DFT results

With r2SCAN, we obtain for Mg2FeBr6 (Fm-3m) a density of states within about 0.2 eV of the Fermi level of 0.459 states/eV per atom, a spin polarisation near the Fermi level of -80.23 % and a largest spin moment on one atom of 3.777 μB. With PBE, we obtain for NaCl-type SrTe a volume of 37.9 Å³/atom. Calculations on orthorhombic Si$_{2}$N$_{2}$O (#36) with PET-OMAD-S (machine-learned potential) (remark: without LO-TO splitting) yield a highest zone-center phonon of 1056 cm-1. Calculations on ε-Ti$_{2}$N ((001) biaxial strain, ε = +1.2%) with PBEsol yield a volume of 12.3 Å³/atom. When unstrained Ti2N (P42/mnm) is measured, the volume is 12.37 Å³/atom (diffraction). Calculations on perovskite KMgF3 (Pm-3m) with PET-OMAD-S (machine-learned potential) yield a Poisson's ratio (Hill average) of 0.237, a longitudinal speed of sound in a polycrystal of 6.512 km/s, a transverse speed of sound in a polycrystal of 3.824 km/s and an elastic Debye temperature of 540.6 K. In experiments on it, the Poisson's ratio is 0.234 (perovskite, single crystal, 298 K, Hill average of single-crystal constants, ultrasonic pulse), the longitudinal speed of sound is 6.62 km/s (perovskite structure, polycrystal), the transverse speed of sound is 3.938 km/s (perovskite, single crystal, 298 K, Hill average of single-crystal constants, ultrasonic pulse) and the Debye temperature is 570 K (120 K, from elastic constants, VRH average of Reshchikova's). Calculations on trigonal Ga$_{2}$AlP$_{3}$ (#156) (constrained to the Ga$_{2}$AlAs$_{3}$ lattice) with GW (G0W0 from PBE) yield a calculated band gap of 1.85 eV. Calculations on altaite (PbTe) (pressure: 1 GPa) with HSE06 yield a calculated smallest direct gap of 1.042 eV. In the lab, PbTe (rocksalt, Fm-3m) at ambient pressure shows a smallest direct gap of 0.32 eV (300 K). Calculations on hexagonal ScAuC (#186) with PET-OMat-S (machine-learned potential) yield a lowest optical phonon at the zone centre (negative if imaginary) of 66.02 cm⁻¹. Calculations on cubic HfNiGe (#216) ((001) plane strained biaxially by -3.6%, remaining dimensions unchanged) with WC yield a hole mass (harmonic mean over directions) of 0.537 m_e, an energy relative to the unstrained cell of 55.38 meV/atom and a mean in-plane stress, positive in tension of -16.31 GPa. Calculations on Sc3SnC (Pm-3m) with PBEsol yield a highest zone-centre vibration of the computed cell of 533.0 cm⁻¹, a Poisson's ratio (Hill average) of 0.184, a longitudinal speed of sound in a polycrystal of 6.801 km/s, a transverse speed of sound in a polycrystal of 4.233 km/s and an elastic Debye temperature of 529.7 K. Calculations on diamond (C) with PBE yield a volume of 5.7 Å³/atom. Experimentally, it has a volume of 5.67 Å³/atom (303 K, diffraction). With PBEsol, we obtain for PdIn (Pm-3m) an electron-phonon coupling constant λ of 0.553 and an electrons' mean free path at 300 K of 7.853 nm. Calculations on wurtzite BeO (P63mc) (-0.5% biaxial strain in the (0001) plane) with Tersoff (force field) yield a volume of 7.4 Å³/atom. Experiment gives unstrained BeO (P63mc) a volume of 6.90 Å³/atom (diffraction). Calculations on rhombohedral Li$_{3}$Zn$_{2}$ (#166) with PBEsol yield a density of states within about 0.2 eV of the Fermi level of 0.343 states/eV per atom, a Drude plasma energy (mean over directions) of 6.471 eV, a Drude plasma energy (in the basal plane) of 7.200 eV, a Drude plasma energy (along c) of 4.684 eV, a resistivity times mean free path, ρλ (mean over directions) of 10.20 10⁻¹⁶ Ω m² and a resistivity times mean free path, ρλ (in the basal plane) of 8.741 10⁻¹⁶ Ω m². Calculations on wurtzite MgSe ((0001) biaxial strain, ε = -2%) with PBEsol yield a hole mass (harmonic mean over directions) of 0.566 m_e, an energy relative to the unstrained cell of 5.050 meV/atom and a mean in-plane stress, positive in tension of -1.562 GPa. With PET-MAD-S 1.6+D3(BJ) (machine-learned potential), we obtain for Na3As-type Li$_{3}$P ((11$\bar{2}$0) plane strained biaxially by +2%, remaining dimensions unchanged) an energy relative to the unstrained cell of 3.923 meV/atom and a mean in-plane stress, positive in tension of 2.115 GPa. With PBEsol, we obtain for tetragonal ordered Mg$_{0.5}$Hg$_{0.5}$S (#115) ((001) biaxial strain, ε = -2%) a longitudinal speed of sound in a polycrystal of 4.034 km/s, a transverse speed of sound in a polycrystal of 1.758 km/s and an elastic Debye temperature of 205.9 K. With SevenNet-l3i5 (machine-learned potential), we obtain for MoVN2 (P-6m2) a volume of 9.3 Å³/atom. Calculations on galena (PbS) (#225) with PBEsol yield a lattice constant a of 5.908 Å, a density of 7.707 g/cm³, a mean distance to the nearest neighbour of 2.954 Å and a mean distance from S to its 6 nearest neighbours of 2.954 Å. When it is measured, a = 5.936 Å (halite, 298 K) and the density is 7.6 g/cm³ (galena). Calculations on tetragonal NbSiAs (#129) ((001) biaxial strain, ε = -3.6%) with PET-OMat-S (machine-learned potential) yield an energy relative to the unstrained cell of 46.44 meV/atom and a mean in-plane stress, positive in tension of -13.75 GPa. Calculations on delafossite AgInO$_{2}$ (pressure: 8 GPa) with PBEsol yield a lattice constant a of 3.190 Å, a lattice constant c of 18.71 Å, a density of 7.696 g/cm³, a mean distance to the nearest neighbour of 2.060 Å, a shortest distance from O to its first shell of neighbours of 2.034 Å and a longest distance from O to its first shell of neighbours of 2.137 Å. Experiment gives AgInO2 (3-layer polytype, R-3m) at ambient pressure a = 3.276, c = 18.875 Å (powder X-ray diffraction). With PBEsol, we obtain for hexagonal NiSb (uniaxial strain ∥ [0001]: +3%, transverse dimensions constant) (remark: without LO-TO splitting) a highest zone-center phonon of 230 cm-1. With PBE, we obtain for GaAl3N4 (I-42m) (-4.5% biaxial strain in the (100) plane, other dimensions held) (remark: doubtful) a hole mass (harmonic mean over directions) of 0.676 m_e. With PBEsol, we obtain for tetragonal TlMgBi (#129) a shear modulus (Hill average) of 10.28 GPa, a Young's modulus (Hill average) of 27.83 GPa, an elastic constant C11 of 56.38 GPa, an elastic constant C12 of 27.58 GPa, an elastic constant C13 of 19.05 GPa and an elastic constant C33 of 44.12 GPa.